Computed values

Task: estimate the optB86b-vdW result for MoSTe in R3m.
Answer: mean atomic volume 21.0 Å³/atom

Task: estimate the MACE-MPA-0+D3(BJ) (machine-learned potential) result for La4N2S3 in Pnnm (remark: doubtful: it relaxed to a cell whose proportions differ from the given one's by over 8%).
Answer: mean atomic volume 22.6 Å³/atom

Task: estimate the MACE-MPA-0 (machine-learned potential) result for Sc2InN3 in Immm.
Answer: mean atomic volume 11.9 Å³/atom

Task: estimate the optB88-vdW result for rocksalt titanium mononitride.
Answer: mean atomic volume 9.6 Å³/atom
As measured, it has a volume of 9.51 Å³/atom (diffraction).

Q: What does SevenNet-0 (machine-learned potential) give for Co2B in I4/mcm (+1% biaxial strain in the (001) plane)?
A: The mean atomic volume is 8.8 Å³/atom.
When unstrained Co2B (I4/mcm) is measured, the volume is 8.85 Å³/atom (diffraction).

Task: estimate the r2SCAN meta-GGA result for BAl3N4 in Pmm2.
Answer: mean atomic volume 9.2 Å³/atom

Task: estimate the DFT (PBEsol) result for GeVN2 in R-3m.
Answer: mean atomic volume 9.8 Å³/atom

Task: estimate the DFT-LDA result for NaInClI in R3m (at 2 GPa).
Answer: mean atomic volume 27.6 Å³/atom